According to GFN1-xTB (tight binding), CdC6 in P6/mmm, no. 191 (at 1.5 gigapascals) has an atomic volume of 15.0 Å^3/atom. At the PBE+U level, CaFe3Cr4O12 in Im-3, no. 204 shows an atomic volume of 10.4 Å^3/atom. According to revPBE, MnZn in Pm-3m, no. 221 (remark: not the ground state) has an atomic volume of 14.2 Å^3/atom. Experiment gives it a volume of 14.47 Å³/atom (diffraction). At the r2SCAN+D3(BJ)-ATM level, LiNa2CuTe2 in P-6m2, no. 187 shows an atomic volume of 23.5 Å^3/atom. According to DFT (PBEsol), TiRu3Al6 in Amm2, no. 38 (at 10 gigapascals) has an atomic volume of 13.3 Å^3/atom. According to GFN1-xTB (tight binding), PbSe in Cmcm, no. 63 (-1.2% uniaxial deformation along [100]) (remark: doubtful: it relaxed to a cell whose proportions differ from the given one's by over 8%) has an atomic volume of 25.9 Å^3/atom. Experiment gives unstrained PbSe (Fm-3m) a volume of 28.71 Å³/atom (diffraction). According to GFN1-xTB (tight binding), Sn5Ge11 in Pm (+0.8% biaxial strain in the (001) plane) has an atomic volume of 27.1 Å^3/atom. According to MACE-MPA-0 (machine-learned potential), Sn4SSe3 in Pmmm, no. 47 has an atomic volume of 27.1 Å^3/atom.